With DFT-PBE, we obtain for T-lanthanum copper oxide (I4/mmm) ((110)-plane biaxial strain: +2.4%) a volume of 14.1 Å3/atom. Experimentally, unstrained La2CuO4 (Cmce) has a volume of 13.58 Å³/atom (diffraction).
Calculations on Ti2S3O (Amm2) (+0.8% [010] uniaxial strain) with DFT-r2SCAN yield a Fermi-level density of states of 0.064 states/eV per atom.